Computed values

Compound	Symmetry	System	Method	Remark	Result	lab value
Ta4CoNi	Cmme	1 + 1 superlattice	HSE06	doubtful: it includes the strain energy of another functional's geometry	formation energy from the elements -0.1 eV per atom	-
anti-CdI2-type Ti2O	-	-	TPSS	-	calculated band gap 0.0 eV	-
SiGeSe2S2	P1	1 + 1 superlattice	vdW-DF-C09	-	effective mass of electrons 1.18 m₀	-
Sc3Ru2Co	P4/mmm	-	MACE-MPA-0 (machine-learned potential)	-	volume 16 A^3/atom	-
LaNi	P63/mmc	-	WC	doubtful: it includes the strain energy of another functional's geometry	formation energy from the elements -0.1 eV per atom	LaNi (CrB type, Cmcm): formation enthalpy = -49.6 kJ/mol, or -0.257 eV/atom
PtPdZrSiGe	C222	1 + 1 superlattice	LDA	-	density of states N(E) averaged over approximately EF ± 0.4 eV 0.558 states/eV per atom	-
Al2CuRuCo	Pmn2_1	2 + 2 superlattice	PBEsol	-	density of states N(E) averaged over approximately EF ± 0.4 eV 0.788 states/eV per atom; spin polarisation of the electronic states near the Fermi level -4.09 %; max. atomic spin moment ms 0.159 Bohr magnetons	-
BiLuO4	C2/c	-	HSE06	doubtful: the cell may not be fully relaxed	effective mass of electrons 0.32 m₀	-
B1 MgSe	-	-	rSCAN	-	formation energy from the elements -1.5 eV per atom	formation enthalpy = -272 kJ/mol (NaCl type (B1), 298 K)
In2SeSH2	P1	1 + 1 superlattice	MS0	doubtful: it includes the strain energy of another functional's geometry	formation energy from the elements -0.4 eV per atom	-
In3Ga3P4As2	C222	1 + 1 superlattice	LDA	-	calculated band gap 0.4 eV	-
B2 RhHf	-	-	MS-PBEl	-	density of states N(E) averaged over approximately EF ± 0.4 eV 0.909 states/eV per atom	-
InS	Fm-3m	-	SG4	-	density of states N(E) averaged over approximately EF ± 0.4 eV 0.435 states/eV per atom	-
B4SbAsP2	Pm	2 + 2 superlattice	MS2	doubtful: it includes the strain energy of another functional's geometry	formation energy from the elements -0.1 eV per atom	-
BiY2O2	I4/mmm	-	MACE-MPA-0 (machine-learned potential)	-	volume 21 A^3/atom	-
GaCo2Fe	Fm-3m	-	MACE-MPA-0 (machine-learned potential)	-	volume 12 A^3/atom	volume = 11.80 Å³/atom (diffraction)